DFT results

At the PBE level, PtAg3 (Pm-3m, cubic) (+2.25% isotropic strain within the (001) plane) shows an average volume per atom of 17 Å^3/atom.

According to PET-OMAD-S+D3(BJ) (machine-learned potential), monoclinic indium monoselenide (C2/m, monoclinic) (+0.75% isotropic strain within the (010) plane) (remark: without LO-TO splitting) has a top zone-centre optical mode of 215 cm^-1. Measurements on unstrained InSe (γ (3R), R3m) find a highest zone-centre phonon of 225 cm⁻¹ (single crystal, A1 nonpolar mode, Raman scattering).

At the PBEsol level, In2GaAlSb4 (Cm, monoclinic) shows a cell parameter a of 14.87 angstrom, a cell length b of 4.482 angstrom, a lattice parameter c of 7.743 angstrom, a density of 5.316 g/cm³, a mean nearest-neighbour distance of 2.699 angstrom and an interaxial angle β in the conventional cell of 100.1 deg.

According to RPBE, BaB2S4 (Cc) (+2.4% biaxial strain in the (100) plane) has a calculated bandgap of 2.7 eV.

According to PBEsol+D3(BJ), β-gallium selenide (P63/mmc, hexagonal) (-1.2% isotropic strain within the (0001) plane) has a calculated lowest direct bandgap of 0.995 eV. In experiments on unstrained GaSe (P63/mmc), the smallest direct gap is 1.97 eV (powder, diffuse reflectance).

According to PET-OMat-S (machine-learned potential), MgCdZn2O4 (Amm2) (+1.6% uniaxial strain along [010]) has an average volume per atom of 14 Å^3/atom.

According to PBEsol, W2Mo5N7 (P-6m2, hexagonal) (+3% isotropic strain within the (0001) plane) has a N(E) within ~0.4 eV of E_F of 0.586 states/eV per atom, a strain energy of 37.19 meV/atom and an average in-plane stress (tensile positive) of 19.02 GPa.

At the PBEsol level, MnFeCoNi5 (Pmm2, orthorhombic) (-0.5% isotropic strain within the (001) plane) shows a N(E) within ~0.2 eV of E_F of 0.839 states/eV per atom, an electron spin polarization in an energy window around E_F of -14.49 %, a maximum atom-resolved spin moment of 3.084 μ_B, a strain energy of 0.456 meV/atom and an average in-plane stress (tensile positive) of -1.347 GPa.

According to PET-OMAD-S (machine-learned potential), w-boron nitride (ε_biax = +2.4% in the (0001) plane, all other strains zero) (remark: without LO-TO splitting) has a top zone-centre optical mode of 1080 cm^-1. Experimentally, unstrained BN (hexagonal, P63/mmc) has a highest zone-centre phonon of 1370 cm⁻¹ (Lorentz oscillator parameters from literature infrared data).

At the HSE06@PBE level, Tl2LaLuS4 (C2/m, monoclinic) shows a calculated lowest direct bandgap of 2.439 eV.

According to GW (G₀W₀@PBE), Ga2PSb (P-4m2, tetragonal) (+1.5% isotropic strain within the (001) plane) has a calculated lowest direct bandgap of 0.578 eV.

According to HSEsol, Ag4Br3Cl (Pm-3m, cubic) (cell parameters taken from Na4Br3Cl) has a calculated bandgap of 1.9 eV.

According to SevenNet-l3i5 (machine-learned potential), TiRu3Al6 (Amm2) has an average volume per atom of 14 Å^3/atom.

According to r2SCAN, HfSn (P213) (remark: doubtful: it includes the strain energy of another functional's geometry) has an E_f of -0.3 eV per atom.

At the PBE level, VNiAs (F-43m, cubic) (cell parameters taken from VNiSb) shows a maximum atom-resolved spin moment of 1.847 μ_B.

According to r2SCAN, PbF2 (P41212) has a cell parameter a of 5.109 angstrom, a lattice parameter c of 8.110 angstrom, a density of 7.694 g/cm³ and a mean nearest-neighbour distance of 2.325 angstrom. When PbF2 (phase not stated) is measured, the density is 8.24 g/cm³ (298 K).

According to r2SCAN, a sheet of SnGeBi4Te8 (+1.2% biaxial strain in its plane) has a mean nearest-neighbour distance of 3.063 angstrom, a thickness between the outermost atoms of 11.03 angstrom, a shortest Ge nearest-neighbour distance of 3.053 angstrom and a largest Ge–ligand distance in the first coordination shell of 3.056 angstrom.

According to PBE, InGa2AlAs4 (R3m) (-1% uniaxial strain along [0001]) has a mean transverse strain ε_trans of 0.206 %.

At the PBEsol level, Al2InGaO6 (P-6m2, hexagonal) shows an electron effective mass m* of 0.26 mₑ.

According to GW (G₀W₀@PBE), cesium iodide (Pm-3m, cubic) (cell parameters taken from TlI) has a calculated bandgap of 5.6 eV. As measured, CsI (B2 (CsCl type), Pm-3m) has a band gap of 6.4 eV (at zero pressure).

At the rev-vdW-DF2 level, Ba2N (R-3m) shows a N(E) within ~0.2 eV of E_F of 0.583 states/eV per atom and a mean magnitude of the group velocity on the Fermi surface of 2.954 10⁵ m/s.

At the r2SCAN level, TaBGe2 (P3m1, trigonal) shows a density of 8.171 g/cm³, a mean nearest-neighbour distance of 2.270 angstrom, a cell parameter a of 3.781 angstrom, a lattice parameter c of 5.533 angstrom and an avg. NN distance at the Ta site (7 neighbors) of 2.512 angstrom.

According to r2SCAN, Pd2Si (Pnnm) has a N(E) within ~0.4 eV of E_F of 0.409 states/eV per atom.

According to PET-MAD-S 1.6 (machine-learned potential), CdHgZn2S4 (Cm, monoclinic) has an E_f of -0.7 eV per atom.